Cs2GeCl4Br2 (I4/mmm, #139) | MS-PBEl | volume 37.1 Å³ per atom
hexagonal Al4SiC4, +3% uniaxial strain parallel to [1-100] | r²SCAN | volume 11.4 Å³ per atom; vs experiment: unstrained Al4SiC4 (P63mc): volume = 11.20 Å³/atom (298 K, diffraction)
Fe2AlGe (Fm-3m) | r²SCAN | volume 11.5 Å³ per atom
Fe3Al (Fm-3m), +1% biaxial strain in the (001) plane | HSE12s | volume 12.9 Å³ per atom
intermetallic AuMg5 (P-62m, #189) | MS-B86bl | volume 20.3 Å³ per atom
Mg2ZnO3 (magnesium zinc oxide) (I4/mmm, #139), at 8 GPa | SCAN+rVV10 | volume 9.0 Å³ per atom
Ti6CdCu2 (Fmmm) | r²SCAN | volume 16.2 Å³ per atom
As2Te3 (C2/m) | PBEsol+D3 | volume 27.2 Å³ per atom
NaLaSe2 (R-3m) | LDA | volume 26.9 Å³ per atom
intermetallic ZrAuAg2 (Pmm2, #25) | r²SCAN | volume 18.6 Å³ per atom
vanadium diphosphide (C2/m, #12), +1.6% uniaxial strain parallel to [001] | PBEsol | volume 13.4 Å³ per atom
Li2InAlSe2S2 (C2) | r2SCAN50 | volume 22.1 Å³ per atom
YVO4 (I41/amd), +1% uniaxial strain along [001] | r²SCAN | volume 13.4 Å³ per atom; vs experiment: unstrained YVO4 (I41/amd): volume = 13.28 Å³/atom (diffraction)
rhombohedral lanthanum ferrite | r²SCAN | volume 12.2 Å³ per atom; vs experiment: LaFeO3 (Pnma): volume = 12.11 Å³/atom (diffraction)
Sc2Ge2S7 (C2/m, #12) | PBEsol | volume 22.6 Å³ per atom
ordered In0.4Al0.6As (I-4m2, #119) | r²SCAN | volume 25.0 Å³ per atom
Zr2AuC (zirconium gold carbide) (R-3m, #166) | r2SCAN+SOC | volume 17.0 Å³ per atom
MgSc2SiO6 (R3, #146) | r²SCAN | volume 10.0 Å³ per atom
CsRb2BiF6 (cesium rubidium bismuth fluoride) (R3, #146), +0.5% biaxial strain parallel to (0001) | PBEsol | volume 23.4 Å³ per atom
HfTa3CN3 (P3m1) | optB88-vdW | volume 11.0 Å³ per atom
intermetallic Ti3Nb (Cmcm, #63) | PET-OMAD-S (machine-learned potential) | volume 16.8 Å³ per atom
intermetallic PtAgCu2 (Fm-3m, #225) | PBEsol | volume 13.5 Å³ per atom
lithium niobate-type zinc metagermanate, +1% uniaxial strain parallel to [11-20] | r²SCAN | volume 9.5 Å³ per atom
intermetallic Ti4Cd (Fmmm, #69) | PET-MAD-S 1.6 (machine-learned potential) | volume 17.9 Å³ per atom